Calculated properties

Crystal	Symmetry	System	observed	Functional	Remark	Result
ordered InSe₀.₅S₀.₅	-	2D slab	-	r²SCAN+D3(BJ)	-	calculated smallest direct gap 2.222 eV
orthorhombic NiTiSi	-	-	-	DFT-LDA	doubtful: it includes the strain energy of another functional's geometry	formation energy -0.91 eV/atom
Al₂Ni₄Ir₂C	P4/mmm, no. 123	-	-	r2SCAN meta-GGA	-	lattice constant a 3.733 Å; lattice constant c 7.556 Å; density 10.80 g/cm³; mean distance to the nearest neighbour 2.183 Å; mean distance from Ir to its nearest neighbour 1.969 Å
Al₂RuFe	P4/mmm, no. 123	-	-	SevenNet-l3i5 (machine-learned potential)	-	bulk modulus 168 GPa
Rh6IrPt	P4/mmm	1 + 1 superlattice	-	HLE17	-	density of states within about 0.4 eV of the Fermi level 1.575 states/eV per atom
Ga₂Co₃Fe	Cmmm, no. 65	-	-	PBEsol+DMFT	-	largest lasting moment of a d shell in the paramagnet 2.545 μB; largest instantaneous moment of a d shell 2.756 μB
AuSc	Pmma, no. 51	-	AuSc (Pm-3m): formation enthalpy = -152 kJ/mol	r2SCAN meta-GGA	-	formation energy -0.88 eV/atom
ZrTaNbN	P4mm	1 + 1 superlattice	-	PET-OMat-S (machine-learned potential)	-	bulk modulus 188 GPa